FeAl3O6 (R3); r2SCAN; theoretical Eg (direct): 2.03 eV
Cs₄MgCdSe₄ (I222); r²SCAN+rVV10; V/N: 37.2 Å^3/atom
YFe3 (R-3m); r2SCAN; highest magnetic moment on any atom: 2.69 μB; magnetic polarization J: 1.20 T; abs((N_↑ − N_↓)/(N_↑ + N_↓)) at EF: 47 %; energetic preference for ferromagnetism over the lowest-lying alternative ordering: 78 meV per magnetic atom; vs lab value: ordered moment 1.77 μB (polycrystal, for Fe, 2 K, mean over Fe sites), saturation moment per atom 1.31 μB
NaGdAu₂Ge₂ (P-3m1); PBE; magnetization M: 0.00 μ_B/atom
NaAgCu₂Se₂ (P4mm); r2SCAN; ΔEf: -0.41 eV atom⁻¹
Ba₂AsI (R-3m); diffusion Monte Carlo on cohesion (with LDA's fixed nodes, against r²SCAN+rVV10); cohesive energy correction ΔE_coh from diffusion quantum Monte Carlo: -0.20 eV atom⁻¹
SrFe3O5 (Cmcm); r²SCAN+U; ΔEf: -1.98 eV atom⁻¹
Ni₃B₄ (Immm); PBE; ΔEf: -0.06 eV atom⁻¹
Mn₂ZnGa (P4/mmm); r2SCAN; V/N: 14.1 Å^3/atom
Mn₂NiAuAs₂ (P-4m2); r2SCAN; V/N: 17.2 Å^3/atom
Li₄CrSbO₆ (C2); r2SCAN; magnetization M: 0.00 μ_B/atom
RbLi₃Br₄ (Pmn2₁); PBE; ΔEf: -1.59 eV atom⁻¹
tolbachite (copper(II) chloride) (C2/m); r²SCAN+rVV10; ρ: 3.51 g/cc; decomposition energy ΔEd (compound minus competing phases): -159 meV atom⁻¹; cohesive energy Ec: 3.06 eV atom⁻¹; vs lab value: density 3386 kg/m³ (298 K), cohesive energy 2.85 eV per atom (heats of formation)
Sr2MnP2 (P4/nmm); r2SCAN; V/N: 26.4 Å^3/atom
LiSnN (P6₃mc); HSE06; theoretical bandgap: 1.41 eV
Sc₂CSe (R-3m); r²SCAN+rVV10; ρ: 4.64 g/cc; cohesive energy Ec: 6.12 eV atom⁻¹; N(EF): 0.053 per eV per atom